compound & symmetry & system & theory & remark & result & experiment \\
\hline
Sn3Co3Si & Cm & +1% biaxial strain parallel to (001) & DFT-LDA & - & average volume per atom 16.1 Å³ per atom & - \\
B1 MgO & - & - & PET-OMat-S+D3(BJ) (machine-learned potential) & - & average volume per atom 9.3 Å³ per atom & volume = 9.34 Å³/atom (diffraction) \\
Ca3AsF3 & Pm-3m & - & DFT (PBEsol) & - & mass density 2.774 g/cm^3; average nearest-neighbor distance ⟨d_NN⟩ 2.662 Å; a-axis lattice constant 5.325 Å; ⟨d⟩ from the F site to its 4 NNs 2.662 Å & - \\
BiSbS3 & C2/m & - & PBE+D3(BJ) & - & S-site bond distance averaged over the first neighbor shell 2.777 Å & - \\
SnSbCl & P3m1 & - & rVV10 & doubtful & mean density of states in a window of roughly ±0.2 eV centred on E_F 0.278 states/eV per atom & - \\
TaNb5N6 & C2/m & +2% biaxial strain in the (001) plane & DFT (PBEsol) & - & mean density of states in a window of roughly ±0.4 eV centred on E_F 0.404 states/eV per atom; avg. in-plane stress (+ = tension) 11.51 GPa & - \\
Al2AsSb & P3m1 & - & PET-MAD-S 1.6 (machine-learned potential) & - & average volume per atom 26.2 Å³ per atom & - \\
GeSi3 & P2/m & -1.6% biaxial strain parallel to (100) & DFT (r2SCAN) & - & distance from Si to its farthest first-shell neighbor 2.378 Å; strain along the (100) plane normal 0.658 % & - \\
Ag3Au & Pm-3m & at the lattice parameters of AuZn3 & PET-OMAD-S (machine-learned potential) & - & Hill-averaged shear modulus G_H 74.74 GPa; VRH Young's modulus 204.0 GPa; elastic modulus C11 311.5 GPa; elastic modulus C12 220.6 GPa; elastic modulus C44 104.3 GPa; Poisson's ratio (Hill) 0.364 & - \\
ZrTiMo2Si4 & Pmm2 & - & DFT (PBEsol) & - & mean density of states in a window of roughly ±0.2 eV centred on E_F 0.603 states/eV per atom & - \\
ScInO3 & P63/mmc & - & hybrid DFT (HSE06) & - & theoretical direct gap E_g,dir 3.942 eV & - \\
GeSSe & - & sheet, on the lattice of SnSSe & LAK & - & valence band maximum below the vacuum level 6.58 eV & - \\
PbCdS2 & P4/mmm & - & PET-MAD-S 1.6 (machine-learned potential) & - & ΔH_f -0.30 eV atom⁻¹ & - \\
NbP & I41md & -4.5% biaxial strain parallel to (100), zero out-of-plane strain & PET-MAD-S 1.6+D3(BJ) (machine-learned potential) & without LO-TO splitting & ω_max(Γ) 448 1/cm & unstrained NbP (I41md): highest zone-centre phonon = 391 cm⁻¹ (single crystal, Raman at room temperature) \\
TiHfSi2O8 & I-4m2 & at the lattice parameters of HfZrSi2O8 & DFT (PBEsol) & - & theoretical direct gap E_g,dir 2.284 eV & - \\
β-GaSe & - & - & PBE+D3(BJ) & - & a-axis lattice constant 3.770 Å; unit cell dimension c 15.94 Å; mass density 5.034 g/cm^3; average nearest-neighbor distance ⟨d_NN⟩ 2.460 Å & a = 3.755 Å (β (GaS type), β assignment uncertain), density = 5.03 g/cm³ (hexagonal) \\